Calculated properties

ordered Mg0.75Zn0.25O(11-20) slab (#166), slab thickness = 7.6 Å by PBE → average nearest-neighbor distance 2.051 Å, distance between the top and bottom atomic planes of the slab 5.993 Å, minimum distance between any two atoms 1.991 Å
α-alane (aluminum trihydride), (11-20) surface, slab thickness = 11.0 Å by MACE-MPA-0+D3(BJ) (machine-learned potential) → surface energy σ 0.80 J/m^2
tin(IV) oxide(0001) slab (#154), slab thickness = 10.4 Å by PBEsol → VBM depth below vacuum 7.34 eV; vs lab value: SnO2 (rutile, P42/mnm): ionisation energy 8.5 eV
HfZr (P-6m2), (11-20) surface, 9.5 Å film by PBEsol → surface energy σ 1.93 J/m^2
ordered Zr0.5Ti0.5GeO4 (#71) by r²SCAN → cell volume per atom 10.5 Å³/atom
ordered MoSe0.25Te1.75 (#156), I-for-Te substitution (ITe) (site 3 of 7), site fraction 1/21 by r²SCAN (remark: doubtful: the moment doesn't fit the electron count, so bands are partly filled on this k-mesh) → net spin magnetisation per cell 0.590 μB, largest single-site spin moment (m_max) 0.159 μB
intermetallic RhPt (#166), neutral interstitial H (H_i), 32-atom host supercell by PBEsol → density of states N(E) averaged over approximately EF ± 0.4 eV 1.502 states/eV per atom
ordered Ge0.7Sn0.2Si0.1 (#44) by r²SCAN+rVV10 (remark: doubtful: it includes the strain energy of another functional's geometry) → mixing energy relative to Ge7Si3 and Ge7Sn3 in the Cm structure 17.77 meV atom⁻¹
CdCl2-type cobaltous chloride, two-dimensional (2D) nanosheet, thickness 1 layer by PBEsol0 → net spin moment 1.00 μB per atom
rock-salt PbSe (Fm-3m), neutral Se vacancy, 32-atom cell by PBE → average outward displacement of the defect's nearest neighbors 0.025 Å, largest displacement of a host atom 0.025 Å
AlB2N3 (#119) by r²SCAN (remark: doubtful) → me* 0.42 m_0
Ta2NbC2Si (I4mm), Hf substituting for Nb, 1 in 5 by PBE → substitution energy -0.13 eV
ruthenium cobalt silicide (RuCoSi2) (#4), (100) surface, slab thickness = 4.6 Å by PET-OMat-S (machine-learned potential) → surface energy σ 2.41 J/m^2
Nb2W2Mo (Cm), Zr substituting for Nb (8-fold site), 10% Zr by r²SCAN → density of states N(E) averaged over approximately EF ± 0.4 eV 0.567 states/eV per atom
1T-niobium(IV) sulfide, neutral S interstitial (S_i), biaxial ε∥ = +1% on (0001), 27 atoms/cell by PBE+D3(BJ) → density of states N(E) averaged over approximately EF ± 0.4 eV 0.374 states/eV per atom
Mo2SSe3 (P2/m), sheet, 1 layer by LAK (remark: doubtful) → VBM depth below vacuum 5.42 eV
ordered Sn0.125Ge0.125Si0.75O2 (#69) by r²SCAN → directional harmonic mean hole mass ⟨1/mh*⟩⁻¹ 1.354 m_0
molybdenum mononitride (#194) by LDA → density of states N(E) averaged over approximately EF ± 0.4 eV 0.421 states/eV per atom
ordered Cs2Na0.5Li0.5CoF6 (#160) by PBE0 → theoretical energy gap 3.20 eV
intermetallic TiW4(010) slab (#69), slab thickness = 4.5 Å by PBE → density of states N(E) averaged over approximately EF ± 0.2 eV 1.530 states/eV per atom
Ag10SbPS8 (#8) by r²SCAN → E_f -0.18 eV atom⁻¹
ordered PbS0.5Te0.5(11-20) slab (#166), slab thickness = 4.4 Å by HSEsol → E_vac − E_CBM 3.18 eV
V2CO (#166) by LDA → single-crystal elastic constant C13 188.9 GPa, single-crystal elastic constant C33 469.8 GPa, single-crystal elastic constant C44 123.7 GPa
MnNa3CAsO7 (#11) by optB86b-vdW (remark: doubtful: it includes the strain energy of another functional's geometry) → E_f -1.76 eV atom⁻¹